First-principles data

Calculations on HgTe in P3₂21 (at 2 GPa) with PBE0@PBE yield a calculated band gap E_g of 1.39 eV. Experiment gives HgTe (phase not stated) at ambient pressure a band gap of 0.0 eV (zero-gap material).

Calculations on kappa-Fe₃AlC with DFT-r2SCAN yield a net magnetic moment μ of 1.12 μB/atom.

With HSEsol, we obtain for YSc₂InN₄ in I4/mmm a calculated direct band gap of 1.707 eV.

With r2SCAN+rVV10, we obtain for cubic SrZrO3 in Pm-3m a calculated direct band gap of 4.165 eV.

Calculations on Pb₅SnS₄Se₂ in C2/m (uniaxial strain ∥ [010]: +3%, transverse dimensions constant) with DFT-PBE (remark: doubtful: the gap is so narrow that the bands may be inverted) yield a CBM effective mass of 0.14 m0.

Calculations on Au2I3 in R-3c with DFT-PBEsol yield an E_form of -0.08 eV atom⁻¹.

With DFT-PBE, we obtain for Ru in Fm3̄m a second-order elastic constant C44 of 241.3 GPa, a Poisson's ratio (Hill) of 0.249, an isotropic aggregate V_P of 6.732 km/s, a transverse elastic wave velocity in the polycrystal of 3.890 km/s and a θ_D from the mean sound velocity of 536.4 K. Measurements on Ru (P63/mmc) find a longitudinal speed of sound of 6728 m/s (polycrystal, 293 K) and a Debye temperature of 555 K (compiled low-temperature limit). Measurements on Ru (hcp, P63/mmc) find a Poisson's ratio of 0.25 (298 K, annealed) and a transverse speed of sound of 3740 m/s.

With SevenNet-l3i5 (machine-learned potential), we obtain for HfPdNi₂Ge₂ in P4mm an E_form of -0.56 eV atom⁻¹.

Calculations on ZrSiO4 in Pmn21 with HSE06@PBE yield a calculated direct band gap of 4.577 eV.

Calculations on K2IrF6 in P-3m1 with optB88-vdW yield a net magnetic moment μ of 0.11 μB/atom.

With DFT (LDA), we obtain for Mg₂Pb₂Se₃Te in P3m1 a CBM effective mass of 0.65 m0.

Calculations on YFe₆Ga₆ in Immm (keeping the HfFe₆Ga₆ lattice) with DFT-PBE yield a net magnetic moment μ of 0.79 μB/atom. In experiments on unstrained YFe6Ga6 (alloy, I4/mmm), the saturation moment per atom is 0.6615 μB (magnetization).

Calculations on GaAlO₃ in Cm (under biaxial strain of -2.4% in the (100) plane) with DFT-PBEsol yield a lattice parameter a of 12.33 Å, a unit-cell parameter b of 2.912 Å, a unit cell dimension c of 5.600 Å, a crystallographic density D_x of 4.905 g/cm³, an average distance from each atom to its closest neighbor of 1.816 Å and a minimum distance from O to its nearest neighbors of 1.766 Å.

Calculations on Mo₂S₂SeTe in P3m1 with rVV10 (remark: without LO-TO splitting) yield a highest phonon wavenumber at q = 0 (without LO–TO splitting) of 418 1/cm.

With DFT-PBE, we obtain for SnSi₂CGe₂ in Imm2 (under biaxial strain of +2.4% in the (010) plane) a calculated band gap E_g of 0.00 eV.

Calculations on Cd₃Zn₃STe₅ in Cm with DFT (LDA) yield a CBM effective mass of 0.08 m0.

With DFT-PBEsol, we obtain for WC in P6₃mc (under biaxial strain of -2% in the (0001) plane) an atomic volume of 12.2 Å³/atom. When unstrained WC (P-6m2) is measured, the volume is 10.38 Å³/atom (300 K, diffraction).

Calculations on 2H-SiC in P63mc (+1.5% biaxial strain in the (10-10) plane, other dimensions held) with PBEsol+D3(BJ) yield a calculated direct band gap of 3.808 eV. Experiment gives unstrained SiC (cubic, F-43m) a smallest direct gap of 6.0 eV (300 K).

Calculations on Ga₃AlP₂As₂ in Cm (+1.5% [001] uniaxial strain) with GFN1-xTB (tight binding) yield a strain energy E_s of 1.347 meV per atom and a longitudinal stress in uniaxial tension (+) or compression (−) of 1.303 GPa.

With DFT (LDA), we obtain for ordered Sn₀.₂₅Ge₀.₇₅ in P3m1 an atomic volume of 25.0 Å³/atom.

Calculations on Ga₄Al₂P₃As₃ in Cm with PET-OMat-S (machine-learned potential) yield a compression modulus of 69 GPa.

With AM05, we obtain for SrMg₂N₂ in P4mm (-0.5% [100] uniaxial strain) a CBM effective mass of 0.22 m0.

Calculations on CuSe₂O₅ in C2/c (under biaxial strain of -1.5% in the (010) plane) with rev-vdW-DF2 (remark: not the ground state) yield a maximum local spin moment of 0.567 μ_B, a strain energy E_s of 1.233 meV per atom and an avg. in-plane stress (+ = tension) of -0.780 GPa. Experimentally, CuSe2O5 (C2/c) has an ordered moment of 0.52 μB (for Cu, at 6 K, by neutron diffraction, on a single crystal).

Calculations on FePtNi₂ in F4̄3m with MACE-MPA-0 (machine-learned potential) yield an atomic volume of 12.7 Å³/atom.

Calculations on a sheet of HfTiAs2Br2 (+4% biaxial strain in its plane) with PET-MAD-S 1.6+D3(BJ) (machine-learned potential) yield a strain energy E_s of 26.02 meV per atom and a mean normal membrane stress (tension positive) of 2.320 N/m.

Calculations on MnPtNiGa in F4̄3m with DFT-PBE yield an atomic volume of 13.8 Å³/atom.

Calculations on Ag2PbSnSe4 in I-4 (+1.12% shear strain between [110] and [001]) with PBE+D3(BJ) yield a strain energy E_s of -0.948 meV per atom and a shearing stress (τ) of -0.353 GPa.

With rev-vdW-DF2, we obtain for BeAu₂SiC₂ in P6̄m2 (keeping the BeAg₂SiC₂ lattice) a density of states within about 0.2 eV of the Fermi energy of 0.369 states/eV per atom.

Calculations on Zn₂NCl in R3m (under biaxial strain of +2% in the (0001) plane) with PBE+D3 (remark: doubtful: the gap is so narrow that the bands may be crossed or inverted) yield a calculated band gap E_g of 0.07 eV. Experiment gives unstrained Zn2NCl (Pna21) a band gap of 3.21 eV.

Calculations on β-InSe with PBE+D3 yield an atomic volume of 30.1 Å³/atom.

With DFT-PBEsol, we obtain for Sr3HfMn2O9 in P4mm (-1.5% biaxial strain in the (001) plane) a net magnetic moment μ of 0.01 μB/atom.

With AM05, we obtain for RuRh in C2 (at 4 GPa) an atomic volume of 13.1 Å³/atom.